With BEEF-vdW, we obtain for Cs2WOBr5 in I4mm (remark: doubtful: a missing or small moment may come from starting with too little spin, or none) a calculated bandgap energy of 0.00 eV.

Calculations on tetragonal PbSnSe$_3$ in P4/mbm with rSCAN yield a density of states within about 0.2 eV of the Fermi energy of 0.290 states/eV per atom.

As measured, unstrained MnCo2Ge (Fm-3m) has an ordered moment of 3.25 μB (for Mn, XMCD). With HISS, we obtain for full-Heusler MnCo$_2$Ge (+2% biaxial strain in the (111) plane) a density of states within about 0.2 eV of the Fermi energy of 0.326 states/eV per atom, a spin polarization around the Fermi energy of -45.41 % and a largest local magnetic moment (spin contribution) of 4.248 μ_B.

Calculations on hexagonal FeB$_2$ in P6/mmm with vdW-DF2 yield a net magnetic moment μ of 0.21 Bohr magnetons per atom.

Calculations on tetragonal LiO$_2$Br in P4$_2$/ncm with SevenNet-l3i5+D3(BJ) (machine-learned potential) (remark: without LO-TO splitting) yield a highest phonon wavenumber at q = 0 (without LO–TO splitting) of 656 cm-1.

With OFR2, we obtain for cubic CaCrF$_6$ in Fm$\bar{3}$m (on the lattice of CaTiF6) a calculated bandgap energy of 0.00 eV.

Calculations on tetragonal V$_5$CoSi$_2$ in P$\bar{4}$m2 with TM (remark: doubtful: it includes the strain energy of another functional's geometry) yield an E$_{form}$ of -0.57 eV atom⁻¹.

Calculations on tetragonal ScNiBi$_2$ in P4/nmm (at 1 GPa) with DFT-PBEsol yield a density of states within about 0.2 eV of the Fermi energy of 0.627 states/eV per atom.

With PET-OMat-S (machine-learned potential), we obtain for tetragonal RuPt$_4$Zn in P4/mmm a B$_0$ of 224 GPa.

Calculations on orthorhombic Ti$_7$CoCu$_8$ in Pmm2 (-1.5% uniaxial strain along [001]) with WC yield a density of states within about 0.4 eV of the Fermi energy of 0.696 states/eV per atom.

With r2SCAN+SOC, we obtain for tetragonal TaRh in P4/nmm a density of states within about 0.2 eV of the Fermi energy of 0.841 states/eV per atom.

Calculations on cubic Ca$_2$ScAuS$_6$ in Fm$\bar{3}$m (on the lattice of Ba2ScAuS6) with DFT (r2SCAN) yield a density of states within about 0.2 eV of the Fermi energy of 0.588 states/eV per atom.